Within LDA, monoclinic Sc₂GaAl₃N₆ (space group Cm, no. 8) is found to have a computed minimum direct band gap of 3.160 eV. Within GLLB-SC, trigonal AgCuCl₂ (space group P3m1, no. 156) (at 2 GPa) is found to have a computed minimum direct band gap of 2.143 eV. Within HSE03, HfOSe (space group F-43m) is found to have a computed minimum direct band gap of 1.757 eV. As measured, YTaO4 (C2/c) has a band gap of 5.0 eV (transmittance). YTaO4 (space group P-4m2) was studied in PBE, where its computed minimum direct band gap equals 2.821 eV. In the lab, ZnV2O6 (C2/m) at ambient pressure shows a smallest direct gap of 2.6 eV (powder, diffuse reflectance). Within HSE06, brannerite-type ZnV2O6 (space group C2/m) (at 6 GPa) is found to have a computed minimum direct band gap of 3.519 eV. Within HSE06@PBE, monoclinic Mo₄Se₃Te₅ (space group Pm, no. 6) is found to have a computed minimum direct band gap of 1.302 eV. rhombohedral LiBiTi₂O₆ (space group R3, no. 146) was studied in r2SCANh, where its computed minimum direct band gap equals 3.915 eV. Experimentally, PbHfO3 (perovskite, Pbam) has a band gap of 3.4 eV (optical measurement). Within HSEsol, cubic PbHfO3 (space group Pm-3m) is found to have a computed minimum direct band gap of 3.424 eV.